Simulation summary

KCdAlSb2 (Cmme) was studied in r2SCAN+rVV10, where its density equals 4.65 g/cm³, its energy above competing phases equals 28 meV/atom and its cohesive energy equals 2.70 eV/atom.
LaCeFe2O6 (Pmc2_1) was studied in hybrid DFT (HSE06), where its volume equals 12 Å³ per atom.
Tl3MnBr5 (P6_3/mcm) was studied in r2SCAN+U+rVV10, where its formation energy equals -1.0 eV per atom.
Within DFT (r2SCAN), Nb2MoAu2 (I4/mmm) is found to have a volume of 17 Å³ per atom.
C15 ScNi2 was studied in DFT (r2SCAN), where its shear modulus equals 67 GPa and its Young's modulus equals 177 GPa.
Mn5PdSn2 (P4/mmm) was studied in DFT (r2SCAN) (remark: the magnetic order is undecided), where its largest atomic moment equals 4.06 μB, its magnetisation equals 0.00 T, its size of the spin polarisation at Fermi level equals 0.0 % and its lead of parallel spins over the best other order equals -99 meV per magnetic atom.
Within hybrid DFT (HSE06), CaMg2Cu3As3 (R3m) is found to have a theoretical band gap of 0.5 eV.
Within DFT (PBE), Ni3O2(PO4) (P-3m1) is found to have a shear modulus of 68 GPa and a Young's modulus of 177 GPa.
Within DFT (r2SCAN), YMnRh2 (Fm-3m) is found to have a theoretical band gap of 0.0 eV.
Within DFT (r2SCAN), a neutral O monovacancy in Be2SiON2 (Cmc2_1) is found to have an energy of a vacancy of the most electronegative element of 7.92 eV and a change of the net moment by a vacancy of 0.00 μB.
Tl2MnO3 (Imma) was studied in r2SCAN+U, where its magnetic moment equals 0.0 μB per atom.
Within DFT (r2SCAN), TiNb3Re4C2 (P4mm) (no spin) is found to have a formation energy of -0.4 eV per atom.
Sc2MnGa6 (Fm-3m) was studied in DFT (PBE), where its formation energy equals -0.4 eV per atom.
CsNaBaO2 (P-3m1) was studied in rev-vdW-DF2, where its formation energy equals -1.8 eV per atom.
TmPtSn (P-62m) was studied in DFT (PBE), where its density equals 12.46 g/cm³ and its states at Fermi level equals 0.33 per eV per atom.
Within hybrid DFT (HSE06), Ba3GaSiH5 (R3m) is found to have a theoretical band gap of 1.2 eV.
4H-PbI2 (P6_3mc) was studied in hybrid DFT (HSE06), where its theoretical least direct gap equals 2.94 eV. As measured, PbI2 (P63mc) has a band gap of 2.44 eV (nanostructure, 27 nm, band-edge photoluminescence peak wavelength).
V4C2N (P2_1/m) was studied in DFT (r2SCAN), where its volume equals 10 Å³ per atom.
Within hybrid DFT (HSE06), NaInF4 (P2_1/c) is found to have a theoretical band gap of 6.7 eV.
Within DFT (r2SCAN), Pd3Zn4 (P-1) is found to have a volume of 14 Å³ per atom.
NaAl(CO3)(OH)2 (Imma) was studied in r2SCAN+rVV10, where its volume equals 10 Å³ per atom. Experiment gives NaAl(CO3)(OH)2 (Imma) a volume of 9.84 Å³/atom (diffraction).
Within DFT (r2SCAN), VCo5Pt2 (Amm2) is found to have a formation energy of -0.2 eV per atom.
Li3MgCo4O8 (R-3m) was studied in r2SCAN+U, where its largest atomic moment equals 2.59 μB and its lead of parallel spins over the best other order equals 2 meV per magnetic atom.
Within r2SCAN+U, MnF3 (R3) is found to have a density of 3.38 g/cm³ and an energy above competing phases of 114 meV/atom. As measured, MnF3 (triclinic, distorted rhombohedral, P-1) has a density of 3.66 g/cm³ (powder, X-ray diffraction).